Computed values

Compound, Space group, experiment, Theory, Result
Co2AlGe, Fm-3m, -, r²SCAN, maximum local moment m_max 0.80 μ_B; volume magnetization μ0M 0.34 T; Fermi-level spin polarization magnitude 43 %; energy advantage of parallel spin alignment over the best alternative arrangement 54 meV per magnetic atom
Sr3SnCl8, I4/mmm, -, r²SCAN+rVV10, E_f -2.48 eV per atom
6H-BaTcO3, -, -, r²SCAN, E_f -2.43 eV per atom
SrCaMgP2, Cmc21, -, "a photovoltaic cell's simulation (drift-diffusion, with HSE06's gap and AMSET on r²SCAN's bands)", ηPV (638 nm laser illumination) 0.00 %
CuGaSnSe4, I-4, -, r²SCAN+rVV10, compression modulus 43 GPa
Sr2SnS4, Ama2, -, HSE, theoretical band gap 3.61 eV
Fe2IrSi, F-43m, -, r²SCAN, maximum local moment m_max 3.02 μ_B; volume magnetization μ0M 1.23 T; Fermi-level spin polarization magnitude 2 %; energy advantage of parallel spin alignment over the best alternative arrangement 173 meV per magnetic atom
L21 Co2FeSn, -, "Co2FeSn (Fm-3m): saturation moment per atom = 1.295 μB (film, 5 K, magnetometry)", r²SCAN, maximum local moment m_max 3.19 μ_B; volume magnetization μ0M 1.32 T; Fermi-level spin polarization magnitude 100 %; energy advantage of parallel spin alignment over the best alternative arrangement 152.5 meV per magnetic atom
HfTa3Ga2, Fmm2, -, "r²SCAN, quasi-harmonic to first order", "mean linear thermal expansion coefficient at 300 K from r2SCAN 7.1 10⁻⁶/K; average linear thermal expansion coefficient from 300 to 1000 K calculated with r2SCAN 7.5 10⁻⁶/K; average Grüneisen parameter at 300 K (r2SCAN) 1.68; αV BT (300 K, r²SCAN) 3.85 MPa/K"
Na2LiGaAs2, Cmce, -, HSE, modulus of elasticity in tension 59.5 GPa; shear modulus G 24 GPa; B 36 GPa; universal elastic anisotropy factor 0.38
Nb2MnCo3, P63/mmc, -, r²SCAN, magnetization M 0.00 μB per atom
TcP3 (011) surface, Pnma, -, r²SCAN, E_surf 1.28 J/m^2
Pr2CoC, Cmcm, -, r²SCAN, E_f 0.05 eV per atom
Cu2ZnSe2S, Cmc21, -, r²SCAN, magnetization M 0.00 μB per atom
ThCo2Sn2 (111) surface, P4/nmm, -, r²SCAN, E_surf 1.21 J/m^2
Tl3OCl (21-30) surface, P63/mmc, -, r²SCAN+rVV10, E_surf 0.27 J/m^2